{"compound": "Nb2WMoSe8", "space_group": "Pmm2", "method": "DFT-LDA", "remark": "doubtful", "density of states within about 0.4 eV of the Fermi energy [states/eV per atom]": 0.491}
{"compound": "Nd2O2Se", "space_group": "P-3m1", "method": "GGA-PBEsol", "magnetic moment per atom [Bohr magnetons per atom]": 1.20}
{"compound": "In3Al", "space_group": "P4/mmm", "method": "WC", "frequency of the lowest Γ-point optical mode (negative values denote imaginary frequencies) [cm-1]": 31.87}
{"compound": "PbF2", "space_group": "P42/mnm", "system": "at 2.5 GPa", "method": "PET-OMAD-S+D3(BJ) (machine-learned potential)", "cell volume per atom [A^3/atom]": 19.1, "experiment": "PbF2 (Fm-3m) at ambient pressure: volume = 17.38 Å³/atom (diffraction)"}